{"compound": "C54 titanium digermanide", "experiment": "volume = 15.97 Å³/atom (diffraction)", "method": "r²SCAN", "cell volume per atom [A^3/atom]": 15.8}
{"compound": "TiPtSe4", "space_group": "P-3m1", "method": "optB88-vdW", "DOS near EF (about ±0.2 eV) [states/eV per atom]": 0.278}
{"compound": "Sn3GeSe4", "system": "sheet", "method": "GGA-PBE", "ΔHf [eV atom⁻¹]": -0.18}
{"compound": "Nb2MoN3", "space_group": "P-6m2", "system": "-3% uniaxial strain along [1-100]", "method": "MACE-MPA-0 (machine-learned potential)", "E_strain [meV atom⁻¹]": 12.16, "uniaxial stress (+ tensile, − compressive) [GPa]": -12.63}
{"compound": "AgSbAsI", "space_group": "Pmc2_1", "method": "GGA-PBE", "DOS near EF (about ±0.4 eV) [states/eV per atom]": 0.346}
{"compound": "In5Ga3S8", "space_group": "P3m1", "method": "r2SCAN+D3(BJ)", "ΔHf [eV atom⁻¹]": -0.74}
{"compound": "O3-NaRhO2", "system": "+3% biaxial strain in the (0001) plane", "experiment": "unstrained NaRhO2 (R-3m): band gap = 1.8 eV (298 K, UV-vis diffuse reflectance)", "method": "LDA", "calculated Eg [eV]": 0.90}
{"compound": "CsLiAu2Cl6", "space_group": "I-4m2", "method": "r²SCAN", "ΔHf [eV atom⁻¹]": -1.03}